Simulation summary

Compound  Space group  Functional  Volume [A^3/atom]  experiment
As4 Ba3 In2  C2/m  PBEsol  30  -
La1 Rh2 Si2  Fmmm  MACE-MPA-0 (machine-learned potential)  18  -
ordered Zr0.5Ti0.5O2  P2/c  SevenNet-0 (machine-learned potential)  11  -
Al1 Na1 Se2  I4/mcm  r2SCAN  23  Al1 Na1 Se2 (C2/c): volume 24.88 Å³/atom (diffraction)
rock-salt gallium(III) nitride  Fm-3m  PBEsol  9  GaN (P63mc): volume 11.52 Å³/atom (diffraction)
Zr2TiSnO8  Pmma  r2SCAN  12  -
Ba4 In2 Se5 Te3  P1  PET-OMAD-S (machine-learned potential)  33  -
Ni1 Ta1 V2  Ama2  r2SCAN  14  -